DFT results

At the PET-OMat-S+D3(BJ) (machine-learned potential) level, CdCl2-type NiCl2 in R-3m (-3% biaxial strain in the (0001) plane, other dimensions held) (remark: without LO-TO splitting) shows a highest phonon wavenumber at q = 0 (without LO–TO splitting) of 281 1/cm. According to r2SCAN meta-GGA, hexagonal-diamond Ge (remark: without LO-TO splitting) has a highest phonon wavenumber at q = 0 (without LO–TO splitting) of 299 1/cm. When Ge (P63/mmc) is measured, the highest zone-centre phonon is 299 cm⁻¹ (4-layer polytype, powder, Raman). At the MACE-MPA-0 (machine-learned potential) level, Mo2NbCN2 in Pm (remark: without LO-TO splitting) shows a highest phonon wavenumber at q = 0 (without LO–TO splitting) of 499 1/cm. At the SevenNet-0 (machine-learned potential) level, ordered In0.25Ga0.75As in Amm2 (+3% biaxial strain in the (001) plane) (remark: without LO-TO splitting) shows a highest phonon wavenumber at q = 0 (without LO–TO splitting) of 212 1/cm. At the DFT (PBE) level, InLi2La in Fm-3m (remark: without LO-TO splitting) shows a highest phonon wavenumber at q = 0 (without LO–TO splitting) of 329 1/cm. At the r2SCAN meta-GGA level, ordered Hg0.75Zn0.25Te in P-4m2 (remark: without LO-TO splitting) shows a highest phonon wavenumber at q = 0 (without LO–TO splitting) of 170 1/cm. According to SevenNet-l3i5 (machine-learned potential), Cu3Co3OsNb in P-4m2 (remark: without LO-TO splitting) has a highest phonon wavenumber at q = 0 (without LO–TO splitting) of 237 1/cm. At the DFT (PBEsol) level, Al4In7GaN12 in P3m1 (remark: without LO-TO splitting) shows a highest phonon wavenumber at q = 0 (without LO–TO splitting) of 731 1/cm. At the DFT (PBE) level, HgZnTe2 in R3m (+1.2% biaxial strain in the (11-20) plane) (remark: without LO-TO splitting) shows a highest phonon wavenumber at q = 0 (without LO–TO splitting) of 156 1/cm. According to DFT (PBE), ZnFe2LiAs2 in P4mm (+2% uniaxial strain along [001]) (remark: without LO-TO splitting) has a highest phonon wavenumber at q = 0 (without LO–TO splitting) of 374 1/cm. At the DFT (PBEsol) level, Al2LuLaO6 in P-3m1 (remark: without LO-TO splitting) shows a highest phonon wavenumber at q = 0 (without LO–TO splitting) of 866 1/cm. According to GFN1-xTB (tight binding), AlGa3In2N6 in P3m1 (remark: without LO-TO splitting) has a highest phonon wavenumber at q = 0 (without LO–TO splitting) of 511 1/cm. According to DFT (PBE), rock salt LaS in Fm-3m (remark: without LO-TO splitting) has a highest phonon wavenumber at q = 0 (without LO–TO splitting) of 252 1/cm. According to MACE-MPA-0 (machine-learned potential), Mg2SnCdSe4 in P4/mmm (remark: without LO-TO splitting) has a highest phonon wavenumber at q = 0 (without LO–TO splitting) of 200 1/cm. According to DFT (PBEsol), ScGaAl2N4 in P-42m (at 15 GPa) (remark: without LO-TO splitting) has a highest phonon wavenumber at q = 0 (without LO–TO splitting) of 751 1/cm. According to r2SCAN meta-GGA, NaAg2 in Fd-3m (remark: without LO-TO splitting) has a highest phonon wavenumber at q = 0 (without LO–TO splitting) of 214 1/cm. At the DFT-LDA level, Al4P3As in Amm2 (-2.4% biaxial strain in the (001) plane) (remark: without LO-TO splitting) shows a highest phonon wavenumber at q = 0 (without LO–TO splitting) of 446 1/cm. At the SevenNet-l3i5 (machine-learned potential) level, CuMgP in Pnma (+2% biaxial strain in the (100) plane) (remark: without LO-TO splitting) shows a highest phonon wavenumber at q = 0 (without LO–TO splitting) of 285 1/cm. At the PET-OMAD-S+D3(BJ) (machine-learned potential) level, HfSSe in P3m1 (+1% uniaxial strain along [11-20]) (remark: without LO-TO splitting) shows a highest phonon wavenumber at q = 0 (without LO–TO splitting) of 306 1/cm. At the DFT (PBEsol) level, KNi2Hg9 in P6/mmm (remark: doubtful: it relaxed to a cell whose proportions differ from the given one's by over 8%; without LO-TO splitting) shows a highest phonon wavenumber at q = 0 (without LO–TO splitting) of 248 1/cm. According to DFT (PBE), AgMg2Ge in F-43m (remark: without LO-TO splitting) has a highest phonon wavenumber at q = 0 (without LO–TO splitting) of 233 1/cm. At the WC level, LiPSe2 in P4/mmm (remark: without LO-TO splitting) shows a highest phonon wavenumber at q = 0 (without LO–TO splitting) of 378 1/cm. According to r2SCAN meta-GGA, ordered W0.5Mo0.5O3 in Amm2 (-2% biaxial strain in the (001) plane) (remark: without LO-TO splitting) has a highest phonon wavenumber at q = 0 (without LO–TO splitting) of 1038 1/cm. At the rigid-ion Morse (force field) level, ordered Mg0.5Zn0.5O in R-3m (+2% uniaxial strain along [1-100]) (remark: without LO-TO splitting) shows a highest phonon wavenumber at q = 0 (without LO–TO splitting) of 699 1/cm. According to DFT-LDA, ZnHf in Pm-3m (remark: without LO-TO splitting) has a highest phonon wavenumber at q = 0 (without LO–TO splitting) of 170 1/cm. According to EAM (force field), B2 AlCo in Pm-3m (-2% biaxial strain in the (001) plane) (remark: without LO-TO splitting) has a highest phonon wavenumber at q = 0 (without LO–TO splitting) of 282 1/cm. According to PBE+D3(BJ), ordered Mg0.5Zn0.5SnO3 in R3 (remark: without LO-TO splitting) has a highest phonon wavenumber at q = 0 (without LO–TO splitting) of 599 1/cm. According to DFT-LDA, NiZnSn2 in P-3m1 (-3% biaxial strain in the (0001) plane, other dimensions held) (remark: without LO-TO splitting) has a highest phonon wavenumber at q = 0 (without LO–TO splitting) of 268 1/cm. At the DFT (PBE) level, corderoite (Hg3S2Cl2) in I213 (at 2 GPa) (remark: without LO-TO splitting) shows a highest phonon wavenumber at q = 0 (without LO–TO splitting) of 304 1/cm. At the DFT (PBEsol) level, RbCdSb in P4/nmm (+1.2% biaxial strain in the (001) plane) (remark: without LO-TO splitting) shows a highest phonon wavenumber at q = 0 (without LO–TO splitting) of 137 1/cm. At the PET-MAD-S 1.6 (machine-learned potential) level, RuNbN2 in P4/mmm (at 12 GPa) (remark: without LO-TO splitting) shows a highest phonon wavenumber at q = 0 (without LO–TO splitting) of 460 1/cm. At the DFT (PBE) level, ordered Si2.25Ge0.75N4 in P1 (-0.5% biaxial strain in the (100) plane) (remark: without LO-TO splitting) shows a highest phonon wavenumber at q = 0 (without LO–TO splitting) of 1001 1/cm.